Computed values

TiMoCu$_{2}$Ge$_{4}$ (space group No. 99) by DFT-HSE06 -> electronic density of states near the Fermi level (within about 0.2 eV) 0.190 states/eV per atom
HgZnSTe (space group No. 24), +0.75% [001] uniaxial strain by Stillinger-Weber (force field) -> mean atomic volume 26.5 A^3/atom
BaPtSi$_{3}$ (space group No. 107) by mBEEF -> formation energy -0.58 eV atom⁻¹
Sc$_{3}$CoPt$_{2}$ (space group No. 123) by HISS -> electronic density of states near the Fermi level (within about 0.4 eV) 0.341 states/eV per atom, spin polarization around the Fermi energy 31.01 %, highest spin moment of any atom 1.703 μ_B
MoPt$_{2}$ (space group No. 71), under biaxial strain of +1.6% in the (100) plane, other dimensions fixed by HISS (remark: without LO-TO splitting) -> ω$_{max}$(Γ) 177 cm⁻¹
AgGaSeTe (space group No. 9) by DFT-PBEsol -> bulk modulus B$_{0}$ 54 GPa
ordered Sn$_{0.5}$Ge$_{0.5}$O$_{2}$ (space group No. 119), under biaxial strain of +2% in the (001) plane by DFT-r2SCAN -> ΔE vs. the undeformed cell 7.424 meV atom⁻¹, mean in-plane stress σ$_{∥}$ (positive = tensile) 5.110 GPa
BiInS3 (space group P21/m), +1.6% biaxial strain in the (010) plane by DFT-PBEsol (remark: without LO-TO splitting) -> ω$_{max}$(Γ) 283 cm⁻¹
cubic sodium antimonide, ε = +1% along [001], all other strain components zero by TPSS -> ΔE vs. the undeformed cell -0.219 meV atom⁻¹, stress along the uniaxial loading direction (positive for tension) 0.288 GPa
ZnAlInTiO$_{6}$ (space group No. 146) by DFT (LDA) -> formation energy -2.59 eV atom⁻¹
Föppl-structure lithium peroxide by DFT-HSE06 -> calculated lowest direct band-gap energy E$_{dir}$ 4.266 eV [experiment: optical gap 3.0 eV (powder, 295 K, UV/Vis diffuse reflectance)]
PbCdSTe (space group No. 156) by SCAN -> average electron effective mass 0.42 m_e
GaAl$_{3}$N$_{2}$P$_{2}$ (space group No. 156) by DFT-HSE06 -> lowest zone-center optical phonon frequency (negative if imaginary) 82.75 cm⁻¹
FeCo2Sb (space group I4/mmm) by SevenNet-l3i5 (machine-learned potential) -> Hill shear modulus 31.77 GPa, Hill Young's modulus E$_{H}$ 89.43 GPa, elastic stiffness c11 185.4 GPa, elastic stiffness c12 122.1 GPa, elastic stiffness c13 162.3 GPa, elastic stiffness c33 257.1 GPa
CsTiO$_{6}$Br (space group No. 149), at the lattice parameters of CsTiO$_{6}$I by DFT-PBEsol -> lowest zone-center optical phonon frequency (negative if imaginary) 44.89 cm⁻¹
LiMgTlF$_{4}$ (space group No. 107) by optB88-vdW -> directionally averaged hole effective mass (harmonic mean) 1.234 m_e